DFT results

Within HSE06+D3, monoclinic BiSb₅Se₉ (space group No. 8) is found to have a density ρ of 6.152 g/cm³, an average nearest-neighbor distance ⟨dNN⟩ of 2.806 Å, a cell parameter a of 6.985 Å, a cell length b of 12.09 Å, a c of 10.05 Å and a lattice parameter β (conventional cell) of 103.4 degrees.
Within DFT (PBEsol), triclinic Li₂SnPb₃Cl₁₀ (space group No. 1) is found to have a density ρ of 4.083 g/cm³, an average nearest-neighbor distance ⟨dNN⟩ of 2.577 Å, a cell parameter a of 6.662 Å, a cell length b of 7.649 Å, a c of 10.19 Å and an avg. distance from Sn to its 6 NNs of 2.831 Å.
monoclinic TaTiNb₁₆ (space group No. 12) was studied in DFT (PBEsol), where its density ρ equals 9.088 g/cm³, its average nearest-neighbor distance ⟨dNN⟩ equals 2.817 Å, its cell parameter a equals 10.32 Å, its cell length b equals 9.801 Å, its c equals 6.533 Å and its lattice parameter β (conventional cell) equals 108.4 degrees.
monoclinic Cd₂Zn₄SSe₅ (space group No. 8) was studied in HSE06 hybrid DFT, where its density ρ equals 5.171 g/cm³, its average nearest-neighbor distance ⟨dNN⟩ equals 2.458 Å, its cell parameter a equals 21.38 Å, its cell length b equals 4.097 Å, its c equals 7.098 Å and its lattice parameter β (conventional cell) equals 109.4 degrees.
orthorhombic Ti₂N₂S (space group No. 36) was studied in r2SCAN meta-GGA, where its density ρ equals 2.868 g/cm³, its average nearest-neighbor distance ⟨dNN⟩ equals 1.975 Å, its cell parameter a equals 11.40 Å, its cell length b equals 5.934 Å, its c equals 5.332 Å and its avg. distance from S to its 2 NNs equals 2.288 Å.
When SrNiSn3 (I4mm) is measured, a = 4.74, c = 10.88 Å (single crystal, single-crystal X-ray diffraction). SrNiSn3 (space group I4mm) was studied in r2SCAN meta-GGA, where its density ρ equals 6.786 g/cm³, its average nearest-neighbor distance ⟨dNN⟩ equals 2.714 Å, its cell parameter a equals 4.747 Å, its c equals 10.91 Å and its mean nearest-neighbour (NN) separation for tin equals 2.546 Å.
monoclinic SnSi₂Ge₆C (space group No. 8) was studied in r2SCAN meta-GGA, where its density ρ equals 4.974 g/cm³, its average nearest-neighbor distance ⟨dNN⟩ equals 2.271 Å, its cell parameter a equals 20.24 Å, its cell length b equals 3.874 Å, its c equals 5.503 Å and its lattice parameter β (conventional cell) equals 105.5 degrees.
Within r2SCAN meta-GGA, orthorhombic Fe₅CoPd₂Pt₂ (space group No. 25) is found to have a density ρ of 11.65 g/cm³, an average nearest-neighbor distance ⟨dNN⟩ of 2.591 Å, a cell parameter a of 2.740 Å, a cell length b of 3.584 Å, a c of 13.66 Å and an avg. distance from Pt to its 12 NNs of 2.685 Å.
Within r2SCAN meta-GGA, monoclinic K₂MgZrSeS₃ (space group No. 6) is found to have a density ρ of 3.208 g/cm³, an average nearest-neighbor distance ⟨dNN⟩ of 2.746 Å, a cell parameter a of 6.750 Å, a cell length b of 3.862 Å, a c of 7.667 Å and a lattice parameter β (conventional cell) of 107.2 degrees.
trigonal Na₂TeF₆ (space group No. 149) was studied in DFT (PBEsol), where its density ρ equals 3.455 g/cm³ and its avg. distance from Na to its 6 NNs equals 2.343 Å.
Within HSE06 hybrid DFT, monoclinic ScIn₂Ga₄AlAs₈ (space group No. 6) is found to have a density ρ of 4.904 g/cm³, an average nearest-neighbor distance ⟨dNN⟩ of 2.489 Å, a cell parameter a of 6.804 Å, a cell length b of 4.112 Å, a c of 14.28 Å and a lattice parameter β (conventional cell) of 90.14 degrees.
orthorhombic Ru₂Rh₂Co₅ (space group No. 44) was studied in r2SCAN meta-GGA, where its density ρ equals 10.42 g/cm³, its average nearest-neighbor distance ⟨dNN⟩ equals 2.551 Å, its cell parameter a equals 3.631 Å, its cell length b equals 7.844 Å, its c equals 7.862 Å and its avg. distance from Rh to its 12 NNs equals 2.613 Å.
Within r2SCAN meta-GGA, orthorhombic TiV₅Pd₃ (space group No. 42) is found to have a density ρ of 8.044 g/cm³, an average nearest-neighbor distance ⟨dNN⟩ of 2.549 Å, a cell parameter a of 4.337 Å, a cell length b of 12.95 Å, a c of 9.141 Å and an avg. distance from Ti to its 14 NNs of 2.821 Å.
orthorhombic BaTa₃NbO₆ (space group No. 47) was studied in r2SCAN meta-GGA, where its density ρ equals 10.05 g/cm³, its average nearest-neighbor distance ⟨dNN⟩ equals 2.163 Å, its avg. distance from Nb to its 4 NNs equals 2.118 Å and its avg. distance from Ta to its 4 NNs equals 2.097 Å.
Within r2SCAN meta-GGA, monoclinic VIr₂TeSe₅ (space group No. 8) is found to have a density ρ of 8.393 g/cm³, an average nearest-neighbor distance ⟨dNN⟩ of 2.499 Å, a cell parameter a of 18.80 Å, a cell length b of 3.812 Å, a c of 5.290 Å and a lattice parameter β (conventional cell) of 91.51 degrees.
Within HSE06+D3, triclinic Au₄As₄SeS₃ (space group No. 1) is found to have a density ρ of 7.834 g/cm³, an average nearest-neighbor distance ⟨dNN⟩ of 2.332 Å, a cell parameter a of 5.664 Å, a cell length b of 5.836 Å, a c of 8.098 Å and an avg. distance from S to its 3 NNs of 2.370 Å.
Within DFT (PBEsol), triclinic TaNb₂Mo₃Co₁₅Pt₃ (space group No. 1) is found to have a density ρ of 12.20 g/cm³, an average nearest-neighbor distance ⟨dNN⟩ of 2.482 Å, a cell parameter a of 6.609 Å, a cell length b of 6.612 Å, a c of 6.682 Å and an avg. distance from Ta to its 12 NNs of 2.600 Å.
tetragonal Sn₄Se₅ (space group No. 87) was studied in r2SCAN meta-GGA, where its density ρ equals 5.823 g/cm³, its average nearest-neighbor distance ⟨dNN⟩ equals 2.807 Å, its cell parameter a equals 9.206 Å, its c equals 5.853 Å and its avg. distance from Se to its 4 NNs equals 2.891 Å.
Within HSE06 hybrid DFT, monoclinic Nb₂SnO₆ (space group No. 12) is found to have a density ρ of 5.112 g/cm³, an average nearest-neighbor distance ⟨dNN⟩ of 1.928 Å, a cell parameter a of 9.988 Å, a cell length b of 3.841 Å, a c of 7.462 Å and a lattice parameter β (conventional cell) of 114.7 degrees.
Within r2SCAN meta-GGA, Ga4SeS3Te2 (space group Cm) is found to have a density ρ of 4.401 g/cm³, an average nearest-neighbor distance ⟨dNN⟩ of 2.369 Å, a cell parameter a of 12.46 Å, a cell length b of 7.194 Å, a c of 7.174 Å and a lattice parameter β (conventional cell) of 123.7 degrees.
Within r2SCAN meta-GGA, NbV3N5 (space group Cm) is found to have a density ρ of 5.910 g/cm³, an average nearest-neighbor distance ⟨dNN⟩ of 1.929 Å, a cell parameter a of 9.266 Å, a cell length b of 4.047 Å, a c of 6.598 Å and a lattice parameter β (conventional cell) of 134.2 degrees.
Within HSE06 hybrid DFT, Cs2KRbMg2Cd2Sb4 (space group Fmm2) is found to have a density ρ of 4.477 g/cm³, an average nearest-neighbor distance ⟨dNN⟩ of 3.208 Å, a cell parameter a of 9.757 Å, a cell length b of 9.767 Å, a c of 17.92 Å and an avg. distance from Rb to its 8 NNs of 3.792 Å.
Within r2SCAN meta-GGA, CuAgCr2Sn2Se8 (space group Imm2) is found to have a density ρ of 5.904 g/cm³, an average nearest-neighbor distance ⟨dNN⟩ of 2.532 Å, a cell parameter a of 7.612 Å, a cell length b of 7.803 Å, a c of 10.84 Å and an avg. distance from Cu to its 4 NNs of 2.461 Å.
monoclinic Cu₃AgCd₂Sn₂Se₈ (space group No. 5) was studied in DFT (PBEsol), where its density ρ equals 5.820 g/cm³, its average nearest-neighbor distance ⟨dNN⟩ equals 2.457 Å, its cell parameter a equals 8.307 Å, its cell length b equals 11.51 Å, its c equals 8.312 Å and its lattice parameter β (conventional cell) equals 90.05 degrees.